{"formula": "BaTiSi₃O₉", "sg": "P6̄c2", "xc": "r²SCAN+D4", "lattice constant a [Å]": 6.636, "lattice constant c [Å]": 9.779, "observed": "a = 6.61, c = 9.73 Å"}
{"formula": "XA-type Fe₂CoSi", "xc": "rVV10", "lattice constant a [Å]": 5.625, "observed": "a = 5.64 Å (polycrystal, 295 K, powder X-ray diffraction)"}
{"formula": "A15 Cr3Ga", "sg": "Pm-3n", "xc": "revPBE+D3", "lattice constant a [Å]": 4.529, "observed": "a = 4.64 Å (Cr3Si type)"}
{"formula": "spinel cadmium selenochromite", "sg": "Fd3̄m", "xc": "revPBE", "lattice constant a [Å]": 10.955, "observed": "a = 10.721 Å (spinel)"}
{"formula": "B20 iron monogermanide", "xc": "OFR2", "lattice constant a [Å]": 4.606, "observed": "a = 4.7 Å (cubic B20)"}
{"formula": "spinel cobalt(II) chromite", "xc": "PBE+U", "lattice constant a [Å]": 8.438, "observed": "a = 8.32 Å (spinel)"}
{"formula": "Sr2PbO4-type dicadmium stannate", "xc": "SCAN", "lattice constant a [Å]": 5.573, "lattice constant b [Å]": 9.956, "lattice constant c [Å]": 3.191, "observed": "a = 5.546, b = 9.888, c = 3.193 Å (diffraction, on the paper's own axes)"}
{"formula": "scheelite-type calcium wolframate", "xc": "revPBE", "lattice constant a [Å]": 5.367, "lattice constant c [Å]": 11.717, "observed": "a = 5.24, c = 11.38 Å (scheelite)"}
{"formula": "wurtzite zinc monosulfide", "sg": "P6₃mc", "xc": "r²SCANh", "lattice constant a [Å]": 3.809, "lattice constant c [Å]": 6.243, "observed": "a = 3.822, c = 6.26 Å (wurtzite, 300 K)"}
{"formula": "B2 TiOs", "xc": "HSE06 hybrid DFT", "lattice constant a [Å]": 3.072, "observed": "a = 3.08 Å (CsCl)"}
{"formula": "orthorhombic palladium disulfide", "xc": "r²SCAN+D4", "lattice constant a [Å]": 5.477, "lattice constant b [Å]": 5.560, "lattice constant c [Å]": 7.629, "observed": "a = 5.46, b = 5.541, c = 7.531 Å (powder, on the paper's own axes)"}
{"formula": "BaSm₂Ti₄O₁₂", "sg": "Pm", "xc": "HSE06 hybrid DFT", "lattice constant a [Å]": 12.142, "lattice constant b [Å]": 7.599, "lattice constant c [Å]": 22.499, "cell angle β [degrees]": 90.40}